First-principles data

We ran PBEsol on a (110)-oriented Mg₅Zr₄ surface (I4/mmm) (13.9 Å film) and found that its density of states within about 0.2 eV of the Fermi energy is 1.217 states/eV per atom.
We ran r2SCAN on the (100) surface of Fe5B2 (Cmmm) (5.8 Å film) and found that its density of states within about 0.2 eV of the Fermi energy is 0.607 states/eV per atom, its near-EF spin polarization is -39.68 % and its largest on-site spin moment is 3.228 μ_B.
When the (010) surface of K2PdS2 (Cmc21) (22.9 Å film) is calculated with PBEsol, the EA is 2.91 eV.
We ran PET-OMat-S (machine-learned potential) on a neutral C vacancy (V_C) in TiCrAlC (P-6m2) (32-atom cell, from the pure elements) and found that its defect formation enthalpy ΔHf is 2.31 eV.
We ran PBEsol on a neutral Pb vacancy (V_Pb) (next to 6 Te) in Pb₄CdSTe₄ (C2/m) (30-atom cell) (remark: doubtful: the moment doesn't fit the electron count, so bands are partly filled on this k-mesh) and found that its total magnetization of the cell is 0.826 μ_B and its largest on-site spin moment is 0.058 μ_B.
We ran HSE06 on Sb substituting for S in Rb2Cu2STe (Amm2) (1 in 6) and found that its substitutional energy is 2.41 eV.
When the (110) surface of Ba2Se3 (I41md) (12.8 Å film) is calculated with LDA, the ionization potential is 4.88 eV.
When Zr₆CuGa₂ (P-62m) is calculated with vdW-DF2, the density of states within about 0.4 eV of the Fermi energy is 1.198 states/eV per atom.
When the (100) surface of UO3 (P212121) (10.4 Å film) is calculated with HSE06, the theoretical E_gap is 3.68 eV. As measured, bulk UO3 (phase not stated) has a band gap of 2.3 eV.
We ran r2SCAN on a (010)-oriented Rb₃LuF₆ surface (C2/m) (6.6 Å film) and found that its ionization potential is 6.29 eV.
When a neutral H interstitial in MgCdZnSe3 (Imm2) (30-atom cell) is calculated with PBEsol, the max. displacement of host atoms is 0.202 angstrom.
When the (10-10) surface of LaIr (P63/mmc) (11.5 Å film) is calculated with TM (remark: doubtful: it includes the strain energy of another functional's geometry), the surface formation energy is 1.15 J/m².
When Cd substituting for Hf in rock-salt HfN (Fm-3m) (3.7% Cd) is calculated with PBEsol, the density of states within about 0.4 eV of the Fermi energy is 0.270 states/eV per atom.
When a Co dopant on a Ta site (Co_Ta) in tantalum disilicide (TaSi₂) (P3₂12) (1 in 9) is calculated with r2SCAN, the a is 4.725 angstrom, the cell length c is 6.561 angstrom, the mean dopant–neighbour distance over the 10 closest atoms is 2.644 angstrom and the relative change in volume per atom is -1.885 %.
When Zr₂NiZn₃ (P6₃/mmc) is calculated with PET-OMat-S (machine-learned potential) (remark: without LO-TO splitting), the top zone-centre optical mode is 277 1/cm.
When a (100)-oriented CaIrFeGe₂ surface (I-4m2) (8.1 Å film) is calculated with PBEsol, the magnetization M is 0.40 μ_B/atom.
When a (001)-oriented ZrCo₄P₂ surface (P4₂/mnm) (5.2 Å film) is calculated with r2SCAN, the density of states within about 0.2 eV of the Fermi energy is 0.623 states/eV per atom, the near-EF spin polarization is -12.78 % and the largest on-site spin moment is 1.638 μ_B.
We ran MS0 on a neutral Mg vacancy (V_Mg) (site 1 of 2) in MgZnO₂ (Pmc2₁) (32-atom cell) and found that its total magnetization of the cell is 2 μ_B and its largest on-site spin moment is 0.447 μ_B.
When β-CuCNS (P6₃mc) is calculated with DD-PBE0, the theoretical max. energy gap near EF is 3.480 eV and the theoretical E_gap (HOMO-LUMO) is 3.480 eV. Measurements on CuCNS (P63mc) find a band gap of 3.6 eV.
We ran rVV10 on a Cl dopant on a Te site (Cl_Te) (site 5 of 7) in Bi₂Sb₄S₂Te₇ (P3m1) (1 in 21) (remark: doubtful: the cells may differ in a second way, such as a distortion that only some of them made, so their differences needn't come from the stated change) and found that its substitutional energy is -0.93 eV.
We ran PET-OMAD-S (machine-learned potential) on Y3GeTe2 (P-3m1) and found that its Voigt–Reuss–Hill shear modulus is 34.74 GPa, its VRH Young's modulus is 88.27 GPa, its c11 is 109.1 GPa, its c12 is 31.56 GPa, its c13 is 51.48 GPa and its c33 is 89.60 GPa.
When a (001)-oriented Ag₂PO₄ surface (Fddd) (11.8 Å film) is calculated with HSEsol (remark: doubtful: it includes the strain energy of another functional's geometry), the surface formation energy is 0.75 J/m².
When a neutral K-on-Rb antisite defect (next to 4 Bi, 1 Cs, 3 K and 3 Rb) in CsRb3K2Bi2 intermetallic (#156) (32 atoms/cell) is calculated with evGW0@r²SCAN, the theoretical max. energy gap near EF is 0.332 eV and the theoretical E_gap (HOMO-LUMO) is 0.332 eV.
We ran r²SCAN+D3(BJ) on an As dopant on a Se site (As_Se) in IrPS₃Se (P-1) (1 in 6) and found that its a is 5.783 angstrom, its b-axis length is 6.839 angstrom, its cell length c is 6.843 angstrom, its mean dopant–neighbour distance over the 3 closest atoms is 2.387 angstrom and its relative change in volume per atom is -0.912 %.